1. monoclinic BiSbSeTe$_{2}$ (#10): rev-vdW-DF2 (remark: doubtful: so small a gap may close between the k-points) calculated E$_{gap}$ 0.04 eV
2. cubic Se$_{3}$S (#229): r2SCAN+D4 calculated E$_{gap}$ 0.00 eV
3. o-HfO$_{2}$ (#29): HSE03 calculated E$_{gap}$ 5.62 eV; vs experimental value: HfO2 (phase not stated): band gap = 5.6 eV
4. tetragonal PbSbO$_{2}$Br(1 0 0) surface (#107), 3.9 Å film: HSE calculated E$_{gap}$ 3.49 eV; vs experimental value: bulk PbSbO2Br (alloy, I4/mmm): band gap = 2.67 eV (UV/Vis diffuse reflectance)
5. hexagonal LaRhSn (#189): GGA-PBE calculated E$_{gap}$ 0.00 eV; vs experimental value: band gap = 0 eV (a metal, no gap)
6. trigonal Te(10$\bar{1}$1) surface (#154), 11.6 Å film: HSE06+D3(BJ) calculated E$_{gap}$ 0.00 eV; vs experimental value: bulk Te (P3121): band gap = 0.33 eV (298 K)
7. rhombohedral Ca$_{2}$SeTe(11$\bar{2}$0) surface (#166), 6.5 Å film: HSE calculated E$_{gap}$ 1.79 eV
8. tetragonal TaTe$_{4}$ (#124): PBE0 calculated E$_{gap}$ 0.00 eV; vs experimental value: band gap = 0 eV (metallic, no gap)
9. NiSi, (001)-oriented film, about 8 Å thick, with Pt for the outermost Ni: GGA-PBE calculated E$_{gap}$ 0.00 eV
10. orthorhombic Ta$_{2}$CuAl(1 1 0) surface (#47), 9.2 Å film: GGA-PBEsol calculated E$_{gap}$ 0.00 eV
11. nickeline (NiAs) (#194), (11$\bar{2}$0)-oriented surface, 7.3 Å film: revPBE calculated E$_{gap}$ 0.00 eV; vs experimental value: bulk NiAs (niccolite, P63/mmc): band gap = 0 eV (metallic, no gap)
12. monoclinic In$_{2}$Ga$_{2}$AlP$_{5}$(0 1 0) surface (#8), 7.9 Å film: B3LYP calculated E$_{gap}$ 2.53 eV
13. rhombohedral HgZnS$_{2}$(11$\bar{2}$0) surface (#160), 5.9 Å film: GGA-PBEsol calculated E$_{gap}$ 1.55 eV
14. monoclinic RbH$_{2}$PO$_{4}$ (#11): HSE calculated E$_{gap}$ 6.73 eV
15. Bi$_{2}$Sb$_{4}$Te$_{9}$, two-dimensional (2D) nanosheet: rSCAN calculated E$_{gap}$ 0.90 eV
16. orthorhombic RuB$_{2}$: PW91 calculated E$_{gap}$ 0.00 eV; vs experimental value: band gap = 0 eV (a metal, no gap)
17. trigonal InGaAsP(11$\bar{2}$0) surface (#156), 6.2 Å film: GGA-PBE calculated E$_{gap}$ 1.08 eV
18. rhombohedral Zn$_{2}$SSe(11$\bar{2}$0) surface (#160), 5.9 Å film: HSE calculated E$_{gap}$ 3.21 eV
19. tetragonal LaMn$_{2}$Si$_{2}$(1 0 1) surface (#139), 7.4 Å film: BLYP calculated E$_{gap}$ 0.00 eV
20. chalcopyrite MgGeP$_{2}$(1 1 0) surface, 8.2 Å film: rev-vdW-DF2 calculated E$_{gap}$ 1.06 eV; vs experimental value: bulk MgGeP2 (sphalerite, F-43m): band gap = 2.0 eV
21. FeB-type HfSi(1 0 0) surface (#62), 6.8 Å film: LDA calculated E$_{gap}$ 0.00 eV
22. tetragonal BaLi$_{2}$GeS$_{4}$(1 0 0) surface (#121), 16.7 Å film: HSE06@PBE calculated E$_{gap}$ 3.23 eV; vs experimental value: bulk BaLi2GeS4 (tetragonal, I-42m): band gap = 3.66 eV
23. trigonal GaAlAsSb(11$\bar{2}$0) surface (#156), 4.2 Å film: GGA-PBE calculated E$_{gap}$ 1.63 eV
24. 4H-Ge(10$\bar{1}$0) surface, 6.9 Å film, hydrogen-capped: HSE calculated E$_{gap}$ 1.68 eV
25. Cd3SSeTe(010) surface (Imm2, No. 44), 8.9 Å thick film: HSE06@PBE calculated E$_{gap}$ 1.82 eV
26. rhombohedral MgCdS$_{2}$(11$\bar{2}$0) surface (#166), 3.8 Å film: r²SCAN calculated E$_{gap}$ 1.95 eV
27. hawleyite (CdS): GGA-PBEsol calculated E$_{gap}$ 1.01 eV; vs experimental value: band gap = 2.4 eV (sphalerite)
28. monoclinic TaNbSe$_{3}$(0 1 0) surface (#11), 5.2 Å film: GGA-PBE calculated E$_{gap}$ 0.39 eV
29. wurtzite BN(11$\bar{2}$0) surface, 12.8 Å film: GGA-PBEsol calculated E$_{gap}$ 3.95 eV; vs experimental value: bulk BN (hexagonal, P63/mmc): band gap = 6.4 eV (approximate)
30. monoclinic TaVO$_{5}$(0 1 0) surface (#11), 7.4 Å film: vdW-DF-cx calculated E$_{gap}$ 1.65 eV
31. monoclinic MoSTe (#8), two-dimensional (2D) nanosheet, 2 layers: PBE+D3(BJ) calculated E$_{gap}$ 0.94 eV
32. La4ScAlLu2O12 (Cm): HSE calculated E$_{gap}$ 5.07 eV